First-principles data

We ran vdW-DF2 on BaCdOPo [P63mc] and found that its formation energy is -1.67 eV/atom.

When monoclinic MgNi2O3 [C2/m] is calculated with WC (remark: doubtful: it includes the strain energy of another functional's geometry), the formation energy is -1.48 eV/atom.

When BaSr3Cl4I4 [I4mm] is calculated with GGA-PBEsol, the formation energy is -2.20 eV/atom.

We ran LDA on tetragonal Ag3BiS4 [I-42m] and found that its formation energy is -0.10 eV/atom.

In the lab, LiO (P63/mmc) shows an optical gap of 3.0 eV (powder, 295 K, UV/Vis diffuse reflectance). When tetragonal dilithium peroxide [P42/mnm] is calculated with DD-RSH-CAM, the calculated band gap is 9.02 eV.

When orthorhombic Ir2Mn [Cmmm] (+1.2% uniaxial strain along [010]) is calculated with SevenNet-l3i5 (machine-learned potential) (remark: without LO-TO splitting), the highest zone-center phonon frequency is 269 cm-1.

We ran GGA-PBEsol on tetragonal Cu2Ti3W [P4/mmm] and found that its resistivity times mean free path, ρλ (in the basal plane) is 7.518 10⁻¹⁶ Ω m², its resistivity times mean free path, ρλ (along c) is 13.05 10⁻¹⁶ Ω m², its Poisson's ratio (Hill average) is 0.353, its longitudinal speed of sound in a polycrystal is 5.090 km/s, its transverse speed of sound in a polycrystal is 2.428 km/s and its elastic Debye temperature is 332.9 K.

We ran r2SCAN+SOC on Ag2CuSiTe4 [I-42m] (+1% uniaxial strain along [001]) and found that its density of states within about 0.2 eV of the Fermi level is 0.451 states/eV per atom, its energy relative to the unstrained cell is 0.260 meV/atom and its uniaxial stress, positive in tension is 0.324 GPa.

We ran GGA-PBEsol on tetragonal AgCaIn [I4/mmm] and found that its bulk modulus is 46 GPa.

We ran r2SCAN+SOC on ZrCu2Zn [Fm-3m] and found that its formation energy is -0.25 eV/atom.

We ran GGA-PBEsol on trigonal CaF6W [P312] (remark: doubtful: differences from other cells or methods may come from unequal k-meshes, smearings or other settings) and found that its lowest optical phonon at the zone centre (negative if imaginary) is 78.68 cm⁻¹.

We ran GGA-PBEsol on orthorhombic MoNiPtW [Pmmm] and found that its Poisson's ratio (Hill average) is 0.304, its longitudinal speed of sound in a polycrystal is 5.428 km/s, its transverse speed of sound in a polycrystal is 2.880 km/s and its elastic Debye temperature is 397.8 K.

When monoclinic Cd2Pb4SSe3Te2 [Cm] is calculated with GGA-PBEsol (remark: doubtful: the gap is so narrow that the bands may be inverted), the mean electron effective mass is 0.21 m_e.

When orthorhombic Li3NbSe2Te2 [Cmm2] is calculated with GGA-PBEsol, the lowest optical phonon at the zone centre (negative if imaginary) is 33.41 cm⁻¹.

When trigonal AsBiCaMg2 [P3m1] is calculated with rSCAN (remark: doubtful: it includes the strain energy of another functional's geometry), the formation energy is -0.88 eV/atom.

We ran LDA on monoclinic Br4InKRb2 [P2/m] (+1% uniaxial strain along [001]) and found that its calculated band gap is 2.93 eV.

We ran MACE-MPA-0 (machine-learned potential) on tetragonal Hf2OTi2 [P4/mmm] and found that its shear modulus (Hill average) is 49.24 GPa, its Young's modulus (Hill average) is 132.1 GPa, its elastic constant C11 is 161.8 GPa, its elastic constant C12 is 133.1 GPa, its elastic constant C13 is 109.6 GPa and its elastic constant C33 is 220.6 GPa.

We ran rVV10 on hexagonal At2HLu [P63/mmc] (at 2 GPa) (remark: without LO-TO splitting) and found that its highest zone-center phonon frequency is 848 cm-1.

We ran LAK on orthorhombic BaO3Pb2 [Imma] (remark: doubtful: it includes the strain energy of another functional's geometry) and found that its formation energy is -1.92 eV/atom.

When orthorhombic AgEuPd2Pt2 [Imm2] is calculated with GGA-PBEsol, the formation energy is -0.49 eV/atom.

We ran GGA-PBEsol on MoCo4Al3 [P4/mmm] and found that its density of states within about 0.2 eV of the Fermi level is 0.466 states/eV per atom, its spin polarisation near the Fermi level is 68.90 %, its shear modulus (Hill average) is 103.0 GPa, its Young's modulus (Hill average) is 264.7 GPa, its elastic constant C11 is 366.1 GPa and its elastic constant C12 is 87.98 GPa.

When cubic Ag3FO4S [P-43m] (-1% uniaxial strain along [110]) is calculated with r²SCAN (remark: without LO-TO splitting), the highest zone-center phonon frequency is 1058 cm-1.

We ran optB86b-vdW on NiPt4 [C2/m] and found that its density of states within about 0.4 eV of the Fermi level is 1.463 states/eV per atom, its spin polarisation near the Fermi level is -17.52 % and its largest spin moment on one atom is 0.731 μB.

When rhombohedral AsKTe2 [R3m] is calculated with r²SCAN, the hole mass (harmonic mean over directions) is 0.843 m_e.